- tetragonal rutile VO$_{2}$, Cr$_{\mathrm{V}}$ center, doped with 25% chromium: vdW-DF-cx density of electronic states g(E) within roughly 0.4 eV on either side of the Fermi level 0.444 states/eV per atom, spin polarization around the Fermi energy 77.56 %, total spin moment per cell 4.973 Bohr magnetons, largest single-site spin moment (m$_{max}$) 2.434 Bohr magnetons
- Y2Sc2AlN5 [R3m], O substituting for N (next to 6 Y), 1 in 15: RPBE (remark: doubtful: it includes the strain energy of another functional's geometry) substitution energy -3.1 eV
- Fe1 Ni3 [No. 225]: MEAM (force field) V/N 11 A^3/atom; vs experiment: Fe1 Ni3 (Pm-3m): volume = 11.14 Å³/atom (diffraction)
- Cs1 Ta1 Te3 (10-10) [No. 194], 13.8 Å thick: r2SCAN (remark: doubtful: it includes the strain energy of another functional's geometry) E$_{surf}$ 0.1 J/m2
- Pd2PtCo3O6, (100) film, about 13 Å thick (on the ordered crystal's own axes): LDA work function φ 5.7 eV
- tungstenite (WS$_{2}$) [No. 194], V$_{\mathrm{W}}^{×}$ center, 24-atom simulation cell, S-rich chemical potentials: PET-OMat-S+D3(BJ) (machine-learned potential) E$_{form}$ 3.5 eV
- La1 Mn2 Si2 [No. 139]: r2SCAN net magnetic moment μ 0.8 μB per atom; vs experiment: saturation moment per atom = 0.616 μB (ThCr2Si2 type, powder, 4.2 K, at 20 kOe, Faraday method)
- CsCl-type CsBr [No. 221]: PBEsol a-axis lattice constant 4.238 angstrom, density ρ 4.644 g/cm³, average nearest-neighbor distance ⟨d$_{NN}$⟩ 3.670 angstrom, mean separation ⟨d⟩ between bromine and its 8 closest neighbors 3.670 angstrom; vs experiment: a = 4.29 Å (CsCl type (B2), 298 K), density = 4.44 g/cm³ (Tl-activated scintillator)
- ordered Ge$_{1.5}$Si$_{1.5}$N$_{4}$ [No. 174], Al$_{\mathrm{Ge}}$ center, on 1 of 6 sublattice sites: PBE (remark: doubtful: the moment doesn't fit the electron count, so bands are partly filled on this k-mesh) total spin moment per cell 0.852 Bohr magnetons, largest single-site spin moment (m$_{max}$) 0.183 Bohr magnetons
- Hg2GeSe4 [C2]: HSE06+D3(BJ) calculated electronic band gap 1.2 eV; vs experiment: Hg2GeSe4 (I-4): band gap = 1.17 eV (powder, UV-vis diffuse reflectance)
- Ga1 S1, Sn$_{\mathrm{Ga}}$ center in a sheet, on 1 of 18 sublattice sites: PBE substitution energy 1.9 eV
- Cu4 Nb1 Ti1 [No. 38]: r2SCAN calculated electronic band gap 0.0 eV
- C2 Ge1 Si2 Sn1 [No. 156]: MACE-MPA-0 (machine-learned potential) single-crystal elastic constant C44 26.46 GPa
- Ga2 In1 P2 Sb1 [No. 156], V$_{\mathrm{Sb}}^{×}$ center, supercell of 24 atoms: PBEsol density of electronic states g(E) within roughly 0.4 eV on either side of the Fermi level 0.226 states/eV per atom
- cassiterite (SnO$_{2}$), V$_{\mathrm{Sn}}^{×}$ center, supercell of 24 atoms: SCAN total spin moment per cell 4 Bohr magnetons, largest single-site spin moment (m$_{max}$) 0.536 Bohr magnetons
- In1 Li1 S2 [No. 160]: PBEsol (remark: without LO-TO splitting) ω$_{max}$(Γ) 433 1/cm; vs experiment: In1 Li1 S2 (Pna21): highest zone-centre phonon = 400.4 cm⁻¹ (single crystal, polarized infrared reflectivity fit)
- Co1 Fe3 Ni2 (010) [No. 12], 5.4 Å thick: PBE net magnetic moment μ 1.9 μB per atom
- C3 Si12 Sn1 [No. 156]: MACE-MPA-0 (machine-learned potential) Hill shear modulus 34.58 GPa, VRH Young's modulus 91.32 GPa, single-crystal elastic constant C11 122.3 GPa, single-crystal elastic constant C12 58.40 GPa, single-crystal elastic constant C13 56.30 GPa, single-crystal elastic constant C33 189.2 GPa
- rock-salt KCl (001) [No. 225], 18.7 Å thick: PBEsol conduction band minimum below the vacuum level 1.2 eV; vs experiment: KCl (Fm-3m): electron affinity = 0.4 eV
- Ir1 Mn3 (10-10) [No. 194], 4.5 Å thick: PBE (remark: doubtful) E$_{surf}$ 2.8 J/m2
- Hf2 Ni1 Si8 Ti1 [No. 6], Hf$_{\mathrm{i}}^{×}$ center, 24-atom cell, μ$_{i}$ = μ$_{i}$(pure element): PBE (remark: doubtful: it includes the strain energy of another functional's geometry) E$_{form}$ 3.1 eV
- W4Se7Te [P3m1], neutral W vacancy (site 3 of 4), 36-atom cell: PBE+D3(BJ) average outward relaxation of the first-neighbor shell around the defect -0.084 angstrom, maximum host-atom displacement Δr$_{max}$ 0.162 angstrom
- Al2 Ga1 N1 P2 (100) [No. 44], 9.0 Å thick: r2SCAN calculated electronic band gap 1.2 eV
- GeSb2Se4 [R3m], sheet, 1 layer: rev-vdW-DF2 (remark: doubtful) conduction band minimum below the vacuum level 5.0 eV
- Al1 Ni1 Zr1 (10-10) [No. 189], 11.8 Å thick: PET-OMat-S (machine-learned potential) E$_{surf}$ 2.0 J/m2
- Ge1 Se5 Sn2 Te1, two-dimensional crystal: LDA calculated electronic band gap 0.0 eV
- Cs12BiSb3 [Pm-3m]: PET-OMAD-S+D3(BJ) (machine-learned potential) V/N 42 A^3/atom
- Mo2 Nb2 W1 (0001) [No. 166], 4.6 Å thick: PBEsol E$_{surf}$ 3.4 J/m2
- Al2 As3 Ga2 P1 [No. 6]: PBEsol density ρ 4.208 g/cm³, average nearest-neighbor distance ⟨d$_{NN}$⟩ 2.411 angstrom, a-axis lattice constant 5.609 angstrom, cell length b 3.974 angstrom, cell length c 7.951 angstrom, conventional unit cell angle β 90.02 deg
- Bi1 Hf1 Pt1 [No. 107]: PBE θ$_{D}$^el 172.8 K
- Cd1 Cl2 [No. 115], two-dimensional crystal, 3 ML: r²SCAN+D3(BJ) (remark: doubtful: the cell may not be fully relaxed) cleavage energy 0.2 J/m2
- Cs5Cl3Br2 [Cmmm], neutral Cs vacancy (site 2 of 3), 30-atom cell, from the pure elements: PW91 (remark: doubtful: it includes the strain energy of another functional's geometry) E$_{form}$ 4.3 eV